{"formula": "HfAl2", "sg": "P6/mmm", "xc": "DFT (PBEsol)", "volume per atom [Å3/atom]": 17.3}
{"formula": "β-cristobalite silicon dioxide", "sg": "I-42d", "case": "under biaxial strain of -3% in the (110) plane", "xc": "optB88-vdW", "volume per atom [Å3/atom]": 13.6, "measured": "unstrained SiO2 (P3121): volume 12.58 Å³/atom (diffraction)"}
{"formula": "epsilon-dititanium nitride", "sg": "P4_2/mnm", "case": "+2.4% uniaxial deformation along [110]", "xc": "GFN1-xTB (tight binding)", "volume per atom [Å3/atom]": 12.4, "measured": "unstrained Ti2N (P42/mnm): volume 12.37 Å³/atom (diffraction)"}
{"formula": "LiAg2Si", "sg": "Fm-3m", "xc": "r2SCAN meta-GGA", "volume per atom [Å3/atom]": 15.2}
{"formula": "C (carbon)", "sg": "Fd-3m", "case": "under biaxial strain of +2% in the (001) plane", "xc": "DFT (PBE)", "volume per atom [Å3/atom]": 5.9, "measured": "unstrained C (Fd-3m): volume 5.67 Å³/atom (303 K, diffraction)"}
{"formula": "BaSi", "sg": "Cmcm", "xc": "r2SCAN meta-GGA", "volume per atom [Å3/atom]": 31.6, "measured": "volume 30.97 Å³/atom (diffraction)"}
{"formula": "fcc palladium", "case": "under biaxial strain of +1.5% in the (001) plane", "xc": "PET-OMat-S (machine-learned potential)", "volume per atom [Å3/atom]": 15.4, "measured": "unstrained Pd (Fm-3m): volume 14.71 Å³/atom (diffraction)"}
{"formula": "zincblende indium(III) phosphide", "case": "under biaxial strain of +1.5% in the (001) plane", "xc": "PET-OMat-S+D3(BJ) (machine-learned potential)", "volume per atom [Å3/atom]": 25.9, "measured": "unstrained InP (F-43m): volume 25.41 Å³/atom (diffraction)"}